First-principles data

cubic HfNb2O7 (Pa-3) was studied in PBEsol, where its volume per atom equals 19 Å^3/atom. Measurements on MgSiP2 (I-42d) at ambient pressure find a volume of 20.65 Å³/atom (diffraction). Within PBEsol, chalcopyrite MgSiP2 (I-42d) (at 1.5 GPa) is found to have a volume per atom of 20 Å^3/atom.